Calculated properties

compound, space group, case, expt., functional, remark, average volume per atom [Å3/atom]
SrFe2HfO6, R3, +3% biaxial strain in the (0001) plane, -, DFT (r2SCAN), -, 12
PtBiTe, P213, +1% biaxial strain in the (001) plane, -, SevenNet-0 (machine-learned potential), -, 26
trigonal silicon disulfide, "P3221, No. 154", -, SiS2 (I-42d): volume 21.34 Å³/atom (diffraction), DFT (PBEsol), -, 21
orthorhombic CSiO4, "C2221, No. 20", -, -, DFT (PBE), -, 11
monoclinic In3BP2As2, "Pm, No. 6", -, -, DFT (PBEsol), -, 23
orthorhombic W3GeSi5, "Fmm2, No. 42", -, -, DFT (r2SCAN), -, 14
cubic ordered CdTe0.25Se0.75, "P-43m, No. 215", -, -, PBEsol+D3, -, 29
Mo3Co2Ni, Cmmm, -, -, DFT (PBEsol), -, 13
rhombohedral Eu14Ga3As9P3, "R3, No. 146", -, -, PBE+U, -, 28
orthorhombic PdNiGe2, "Pmn21, No. 31", under biaxial strain of +0.75% in the (001) plane, -, DFT (PBEsol), -, 15
trigonal ordered Mg0.5Zn0.5O, "P3m1, No. 156", under biaxial strain of -0.75% in the (0001) plane, -, PET-OMAD-S (machine-learned potential), -, 12
orthorhombic CoCuC2, "Amm2, No. 38", under 3 GPa, -, SevenNet-0 (machine-learned potential), doubtful: it relaxed to a cell whose proportions differ from the given one's by over 8%, 8
full-Heusler TiNi2Sn, -, -, volume 14.11 Å³/atom (diffraction), LAK, -, 15
tetragonal ordered Sn0.5Ge0.5O2, "I41/a, No. 88", -, -, PET-MAD-S 1.6 (machine-learned potential), -, 10
hcp cadmium, -, under 2 GPa, Cd (P63/mmc) at ambient pressure: volume 21.59 Å³/atom (diffraction), PET-MAD-S 1.6 (machine-learned potential), -, 21
molybdenum, -, -, volume 15.58 Å³/atom (diffraction), rSCAN, -, 16